r²SCAN+rVV10 gives Y2AsN (P4/mmm) (at 2.5 GPa) an average volume per atom of 19 Å^3/atom. DFT-PBEsol gives GaAlBAs3 (P3m1) a G_Hill of 50.40 GPa, a modulus of elasticity (Hill average) of 125.6 GPa, a C11 of 146.7 GPa, a C12 of 44.03 GPa and a C13 of 42.01 GPa. HSEsol+SOC predicts that Zr3TiC (Pm-3m) has a mean density of states in a window of roughly ±0.2 eV centred on EF of 0.933 states/eV per atom, a G_Hill of 75.31 GPa, a modulus of elasticity (Hill average) of 192.4 GPa, a C11 of 249.2 GPa, a C12 of 91.70 GPa and a C44 of 73.09 GPa. PBEsol+D3(BJ) predicts that Ag2CuSbTe4 (I-42m) has a mean density of states in a window of roughly ±0.2 eV centred on EF of 0.444 states/eV per atom. DFT-PBEsol predicts that Cd2BiSbO6 (R-3) has a heat of formation of -1.3 eV per atom. WC predicts that LuCoZn (Imma) has a mean density of states in a window of roughly ±0.2 eV centred on EF of 0.643 states/eV per atom. rVV10 predicts that CaMgSbI (R-3m) has an average volume per atom of 34 Å^3/atom. SG4 predicts that pyrite-type palladium diselenide (at 8 GPa) (remark: without LO-TO splitting) has a top zone-centre optical mode of 228 cm^-1. As measured, PdSe2 (orthorhombic puckered pentagonal layered, Pbca) at ambient pressure has a highest zone-centre phonon of 271.5 cm⁻¹ (300 K, Raman). PET-MAD-S 1.6 (machine-learned potential) gives chalcopyrite zinc tin nitride (+1% strain applied along the [001] axis) an energy relative to the unstrained structure of 0.454 meV per atom and an axial stress under uniaxial loading (tensile positive) of 1.107 GPa. LAK gives Ru5NiAl6 (P4/mmm) a mean density of states in a window of roughly ±0.4 eV centred on EF of 0.617 states/eV per atom. DFT-r2SCAN gives Mg3SSe2 (Immm) a lattice constant a of 3.797 Å, a b-axis lattice constant of 5.380 Å, a c of 11.41 Å, a density of 3.747 g/cm³, a mean NN distance of 2.655 Å and a shortest Se–neighbor distance in the first coordination shell of 2.692 Å. DFT-PBEsol gives ScPO4 (Cmmm) a conduction-band effective mass of 0.52 m₀. PET-OMat-S (machine-learned potential) gives Nb4GaGeC2 (P-6m2) an average volume per atom of 15 Å^3/atom. mBEEF gives NbCoNiAl (F-43m) (at 3 GPa) a mean density of states in a window of roughly ±0.2 eV centred on EF of 0.636 states/eV per atom, an average electron speed at the Fermi level of 3.104 10⁵ m/s, a spin polarization near EF of -49.85 % and a maximum spin magnetic moment on a single atom of 1.442 Bohr magnetons. DFT-HSE06 predicts that Cu7Al (P-6m2) has a computed VBM–CBM gap of 0.0 eV. DFT (LDA) gives CsTlTaSI5 (Imm2) an average volume per atom of 35 Å^3/atom. DFT (LDA) predicts that CuAgZnSiTe4 (I-4) has an average volume per atom of 27 Å^3/atom. DFT-r2SCAN predicts that Y2AgSi (Amm2) has a λ of 0.230 and a mean free path le of conduction electrons at 300 K of 6.492 nm. rVV10 gives BeMn2O8 (P-3m1) (remark: without LO-TO splitting) a top zone-centre optical mode of 989 cm^-1. DFT-PBEsol gives Rh3Zn2Sb (P-3m1) a room-temperature resistivity of 19 uOhm cm. DFT-r2SCAN gives ordered In0.5Ga0.5BAs2 (Amm2) a lowest optical-branch frequency at the BZ center (negative for an imaginary mode) of 50.69 cm^-1. r²SCAN+rVV10+SOC gives TaRe3 (P4/nmm) a mean density of states in a window of roughly ±0.2 eV centred on EF of 0.709 states/eV per atom. PBEsol+SOC gives LaMnSbO6 (P312) (-3% equibiaxial strain in (10-10)) a maximum spin magnetic moment on a single atom of 2.673 Bohr magnetons and a maximum absolute m_orb over all atomic sites of 0.022 Bohr magnetons. HSEsol gives Al2Ga2TiO8 (C2/m) a vt (polycrystal) of 4.528 km/s and an elastic Debye temperature θD of 686.6 K.